First-principles data

HSE06+D3 predicts that ceria (CeO2) (space group Fm-3m) has an incompressibility of 219 GPa. In the lab, it shows a bulk modulus of 202 GPa (cubic fluorite, high-pressure powder XRD).
DFT-HSE06 predicts that α-Sn (space group Fd-3m) has an incompressibility of 44 GPa. Measurements on it find a bulk modulus of 42.6 GPa (α (diamond cubic)).
BEEF-vdW, Reuss's bound, as under hydrostatic pressure gives dicalcium nitride (space group R-3m) an incompressibility of 32 GPa. In the lab, Ca2N (R-3m) shows a bulk modulus of 45 GPa (synchrotron powder XRD in a diamond-anvil cell at room temperature).
DFT-HSE06 gives ZnTe (space group F-43m) an incompressibility of 47 GPa. Measurements on it find a bulk modulus of 51 GPa (cubic ZnS type, mean cation polyhedral modulus, equals crystal's by symmetry).
r2SCAN+D3 predicts that Ta₄AlC₃ MAX phase has an incompressibility of 255 GPa. In experiments on it, the bulk modulus is 260 GPa.
HSEsol, Reuss's bound, as under hydrostatic pressure gives YAB (YAl3(BO3)4) (space group R32) an incompressibility of 202 GPa.
MS2 gives aluminum antimonide an incompressibility of 55 GPa. In experiments on AlSb (F-43m), the bulk modulus is 59.3 GPa (single crystal, 300 K).
PBE+D3 predicts that rhombohedral Bi2Se3 (space group R-3m) has an incompressibility of 37 GPa. Experimentally, it has a bulk modulus of 32.9 GPa (powder, equation-of-state fit).
optB86b-vdW predicts that beta-brass (CuZn) (space group Pm-3m) has an incompressibility of 125 GPa. Measurements on it find a bulk modulus of 116 GPa.
r2SCAN+U gives rutile iron(II) fluoride (space group P4₂/mnm) an incompressibility of 108 GPa. As measured, FeF2 (P42/mnm) has a bulk modulus of 100 GPa.
r2SCAN+D3 gives iron aluminate spinel (remark: D3 may have made this false) an incompressibility of 212 GPa. Experiment gives it a bulk modulus of 211 GPa.
PBEsol, Reuss's bound at 300 K, on the crystal relaxed again in that predicts that cubic hafnium(IV) nitride has an incompressibility of 236 GPa. Experimentally, it has a bulk modulus of 227 GPa (powder, compression measurements).
HSE06+D3 gives bismuth copper oxyselenide (space group P4/nmm) an incompressibility of 100 GPa. In the lab, it shows a bulk modulus of 83 GPa (powder, synchrotron XRD in diamond anvil cell).
RPBE gives pyrite FeS2 (space group Pa-3) an incompressibility of 143 GPa. When FeS2 (Pa-3) is measured, the bulk modulus is 147.4 GPa (pyrite, isotropic polycrystalline average).
optB88-vdW gives TbPO4 (space group I41/amd) an incompressibility of 148 GPa.
vdW-DF-cx gives dolomite calcium magnesium carbonate an incompressibility of 92 GPa. Experiment gives it a bulk modulus of 94.8 GPa (Voigt-Reuss-Hill average of ultrasonic constants).
r2SCAN+rVV10, Reuss's bound at 300 K gives chalcopyrite copper gallium telluride an incompressibility of 56 GPa. As measured, it has a bulk modulus of 44 GPa (chalcopyrite).
vdW-DF2 gives zinc-blende GaSb (space group F-43m) an incompressibility of 32 GPa. When GaSb (F-43m) is measured, the bulk modulus is 56 GPa (zincblende).
r2SCAN, Reuss's bound at 300 K gives zircon-type ZrSiO₄ an incompressibility of 217 GPa. Experimentally, it has a bulk modulus of 234 GPa (zircon, single crystal, 298 K, assumed K' of 4; data considered anomalous, high-pressure X-ray diffraction).
LAK gives famatinite-type Cu₃SbSe₄ an incompressibility of 56 GPa.
PET-OMat, Reuss's bound at 300 K, on a structure that the potential relaxed and DFT didn't gives CsCl-type LaAg an incompressibility of 47 GPa. Experimentally, it has a bulk modulus of 48.9 GPa (270 K, from measured elastic constants).
r2SCAN+D3 predicts that hexagonal titanium diboride has an incompressibility of 268 GPa. Experiment gives it a bulk modulus of 256 GPa (hexagonal, from single-crystal elastic constants).
PBE+D3 predicts that sodium bromate (space group P2₁3) has an incompressibility of 30 GPa. Experiment gives it a bulk modulus of 30.9 GPa (single crystal, 298 K, from single-crystal elastic constants).
PBE0 predicts that B2 cobalt aluminide has an incompressibility of 125 GPa. Experimentally, it has a bulk modulus of 162 GPa (CsCl type).